| formula | symmetry | system | functional | remark | cell volume per atom [Å3/atom] | observed |
|---|---|---|---|---|---|---|
| alpha-BeI2 | Ibam | - | rev-vdW-DF2 | - | 33.6 | volume 34.29 Å³/atom (diffraction) |
| tetragonal Ag4Sc5Tl | P4/mmm | - | DFT (r2SCAN) | - | 20.5 | - |
| cubic Ca6In2O | Fm-3m | - | DFT-PBEsol | - | 26.6 | - |
| In2AlPAs2 | P3m1 | - | SCAN | - | 25.4 | - |
| rhombohedral Al4AsIn3P6 | R3m | - | PET-OMAD-S (machine-learned potential) | - | 22.8 | - |
| monoclinic LaLuO3 | P2/c | - | DFT-PBEsol | - | 14.2 | - |
| monoclinic GeInS3 | C2/m | under 1.5 GPa pressure | rev-vdW-DF2 | - | 21.9 | - |
| cubic Mg3P4Pd3 | P-43m | - | DFT (r2SCAN) | - | 18.8 | - |
| hexagonal HfS2 | P63/mmc | - | rev-vdW-DF2 | - | 21.9 | - |
| orthorhombic Ba3Ni4O8Sr | Imm2 | -1% uniaxial strain parallel to [001] | DFT-PBEsol | - | 15.0 | - |
| monoclinic Cd2Nb2O7 | C2/m | - | DFT-PBEsol | - | 15.1 | Cd2Nb2O7 (Fd-3m): volume 12.67 Å³/atom (diffraction) |
| tetragonal AgNi | P4/mmm | - | EAM (force field) | - | 14.5 | - |
| tetragonal LiNbO3 | P4mm | - | DFT (r2SCAN) | - | 12.5 | LiNbO3 (R3c): volume 10.62 Å³/atom (293 K, diffraction) |
| tetragonal Ca4O5Zn | I4 | +1% (001) biaxial strain | DFT-PBEsol | - | 13.0 | - |
| trigonal Br3FH2Sc2 | P3m1 | - | BEEF-vdW | - | 18.4 | - |
| CdIn7 | Fm-3m | - | DFT-PBEsol | - | 25.1 | - |
| rhombohedral Al6AsN5 | R3 | +0.5% (0001) biaxial strain | DFT-PBEsol | - | 12.1 | - |
| orthorhombic Ge2Hf2MoTa | Pmc21 | - | DFT (r2SCAN) | - | 17.5 | - |
| sulvanite Cu3S4V | P-43m | - | revTPSS | - | 19.3 | volume 19.59 Å³/atom (diffraction) |
| cubic HfInRhRu | P-43m | - | DFT (r2SCAN) | - | 16.5 | - |
| C13H10N4O5 | C2 | - | r2SCAN+D3(BJ)-ATM | - | 9.6 | volume 9.89 Å³/atom (120 K, diffraction) |
| tetragonal CdMgS2 | P4/mmm | - | hybrid DFT (HSE06) | - | 19.1 | - |
| Ca10N4SeS3 | P1 | - | hybrid DFT (HSE06) | - | 21.0 | - |
| triclinic As2Ba2MnNNi | P1 | FM configuration | DFT-PBEsol | - | 20.3 | - |
| Lu3AlO6 | R3 | at 9 GPa | DFT-PBEsol | - | 11.4 | - |
| monoclinic BiCsKLaS4 | P2/m | - | PET-OMat-S+D3(BJ) (machine-learned potential) | - | 29.6 | - |
| VMoNi14 | Imm2 | - | DFT-PBEsol | - | 10.7 | - |
| Nb5Se3S | Cm | - | MACE-MPA-0 (machine-learned potential) | - | 18.5 | - |
| hexagonal AsFeNi | P-62m | FM configuration | DFT-PBEsol | - | 11.9 | - |
| monoclinic Ge5Se3Te2 | C2/m | under 1.5 GPa pressure | PET-OMAD-S (machine-learned potential) | - | 22.6 | - |
| orthorhombic Cl2ORu | Immm | under 2 GPa pressure | r2SCAN+D3(BJ) | - | 17.3 | - |
| tetragonal Ru2Se7Sr3 | I4/mmm | - | MACE-MPA-0 (machine-learned potential) | doubtful: it relaxed to a cell whose proportions differ from the given one's by over 8% | 24.6 | - |